First-principles data

Task: estimate the PBE0 result for tetragonal Ba2HfS4 (space group I4/mmm).
Answer: calculated band gap 2.24 eV

Task: estimate the GW (G₀W₀@HSE06) result for rhombohedral B2AsSb (space group R3m) (under uniaxial strain of -1.5% in the [1-100] direction).
Answer: calculated band gap 1.13 eV

Q: What does hybrid DFT (HSE06) give for rhombohedral TiCrC2 (space group R3m) (remark: without LO-TO splitting)?
A: The highest zone-center phonon frequency is 748 cm⁻¹.

Task: estimate the PET-MAD-S 1.6 (machine-learned potential) result for tetragonal HfMo5 (space group P4/mmm).
Answer: bulk modulus 174 GPa

Q: What does DFT (PBEsol) give for monoclinic Cd3SbClI2 (space group Pm)?
A: The hole mass (harmonic mean over directions) is 0.199 m_e, the shear modulus (Hill average) is 5.98 GPa, the Young's modulus (Hill average) is 15.92 GPa, the Poisson's ratio (Hill average) is 0.330 and the longitudinal speed of sound in a polycrystal is 2.228 km/s.

Q: What does rVV10 give for trigonal ordered ZrS1.5Te0.5 (space group P3m1)?
A: The volume is 25.1 Å³ per atom.

Q: What does r²SCAN+D3(BJ) give for monoclinic Sr3Al2As4 (space group C2/c)?
A: The lowest optical phonon at the zone centre (negative if imaginary) is 58.60 cm⁻¹, the mean electronic relative permittivity is 8.013 and the long-wavelength refractive index (mean over directions) is 2.831.

Task: estimate the hybrid DFT (HSE06) result for orthorhombic CsZnCuSe2 (space group Cmme).
Answer: calculated smallest direct gap 3.215 eV

Task: estimate the DFT (PBEsol) result for rhombohedral Al5P2As2Sb (space group R3m) (at 1.5 gigapascals) (remark: without LO-TO splitting).
Answer: highest zone-center phonon frequency 454 cm⁻¹

Task: estimate the LDA (VWN) result for orthorhombic TiMoSi (space group Ima2).
Answer: density of states within about 0.2 eV of the Fermi level 0.709 states/eV per atom

Q: What does DFT (PBEsol) give for zinc-blende ZnSe (space group F-43m) (+1.5% uniaxial strain along [001])?
A: The energy relative to the unstrained cell is 0.787 meV/atom and the uniaxial stress, positive in tension is 0.766 GPa.

Task: estimate the DFT (PBEsol) result for tetragonal LiFeBr4 (space group I-4).
Answer: lowest optical phonon at the zone centre (negative if imaginary) 32.69 cm⁻¹

Task: estimate the DFT (PBEsol) result for ScSnIO6 (space group P312) (+2.4% biaxial strain in the (0001) plane, other dimensions held).
Answer: calculated smallest direct gap 1.068 eV

Q: What does mTASK give for rhombohedral BaIn2PbO6 (space group R-3) (remark: doubtful)?
A: The hole mass (harmonic mean over directions) is 2.593 m_e.

Q: What does rSCAN give for 1T-platinum ditelluride ((0001) biaxial strain, ε = -1.6%)?
A: The volume is 26.1 Å³ per atom.
When unstrained PtTe2 (P-3m1) is measured, the volume is 24.43 Å³/atom (diffraction).

Q: What does HSE03 give for tetragonal CsSn4Bi3 (space group P4/mmm)?
A: The density of states within about 0.2 eV of the Fermi level is 0.382 states/eV per atom.